First-principles data

At the r²SCAN level, rhombohedral InIr4Sc3 (space group R-3m, no. 166) shows a density ρ of 12.79 g/cm^3, an energy above the convex hull of competing phases of -1 meV per atom, a cohesive energy of 6.29 eV per atom and a DOS(E_F) of 0.03 per eV per atom. According to r²SCAN+rVV10, FeB-type MnB (space group Pnma) has a density ρ of 6.60 g/cm^3, an energy above the convex hull of competing phases of -82 meV per atom, a cohesive energy of 5.38 eV per atom and a DOS(E_F) of 0.19 per eV per atom. In experiments on it, the density is 6.2 g/cm³ (288 K). At the r²SCAN level, the (001) surface of tetragonal Ni4Li3SbO8 (space group I4/mmm, no. 139) shows a surface energy σ of 0.95 J m⁻². At the r²SCAN level, triclinic InSiS3 (space group P1, no. 1) shows a volume per atom of 24.4 Å3/atom. According to diffusion Monte Carlo on cohesion (with LDA's fixed nodes), rhombohedral aluminum carbide has a DMC atomization energy per atom of 5.54 eV per atom. At the r²SCAN+rVV10 level, tetragonal TiCu4S4 (space group I-42m, no. 121) shows a net spin moment of 0.00 Bohr magnetons per atom. At the r²SCAN level, BaB2S4 (space group Cc) shows a formation energy per atom of -1.15 eV per atom. At the HSE06 level, barylite-1O (Be2BaSi2O7) shows a calculated energy gap of 7.64 eV. According to HSE06, rhombohedral magnesium hafnate (MgHfO3) (space group R-3, no. 148) has a calculated energy gap of 6.75 eV. According to r²SCAN+rVV10, tetragonal BeNaAsO4 (space group I-4, no. 82) has a shear modulus G of 41 GPa and an elastic modulus (E) of 102 GPa. According to PBEsol, orthorhombic NiVAs (space group Pnma, no. 62) has an incompressibility of 199 GPa. According to r²SCAN, β-K2SO4-type barium orthosilicate has an incompressibility of 80 GPa. According to GW (G0W0 from r²SCAN), monoclinic C6H8O2N3Cl (space group P21/c, no. 14) has a calculated energy gap of 6.07 eV. According to r²SCAN, the (211) surface of epsilon-Al8Fe5 has a surface energy σ of 1.72 J m⁻². At the HSE06 level, Cd2As2O7 (space group Fd-3m) shows a volume per atom of 10.5 Å3/atom. Measurements on Cd2As2O7 (C2/m) find a volume of 13.55 Å³/atom (293 K, diffraction). At the r²SCAN level, the (210) surface of C15 Mo2Zr shows a surface energy σ of 2.86 J m⁻². At the r²SCAN level, orthorhombic CoLa2O4 (space group Cmce, no. 64) shows a net spin moment of 0.00 Bohr magnetons per atom. At the r²SCAN+rVV10 level, the (01-18) surface of rhombohedral InBiO2 (space group R-3m, no. 166) shows a WF of 3.88 eV. According to HSE06, orthorhombic Be2CdSe3 (space group Fdd2, no. 43) has a calculated energy gap of 3.39 eV. According to r²SCAN, the (10-12) surface of hexagonal SnZnGd (space group P63/mmc, no. 194) has a surface energy σ of 1.21 J m⁻². At the r²SCAN+U level, orthorhombic VCrLiO4 (space group Imma, no. 74) shows an incompressibility of 132 GPa. According to r²SCAN, the (101) surface of CuAsTe (space group Pbcn) has a surface energy σ of 0.48 J m⁻². At the diffusion Monte Carlo on cohesion (with LDA's fixed nodes) level, hexagonal SrLiP (space group P63/mmc, no. 194) shows a DMC atomization energy per atom of 3.37 eV per atom. According to r²SCAN, W3Mn3B4 (space group Amm2) has a shear modulus G of 196 GPa and an elastic modulus (E) of 474 GPa.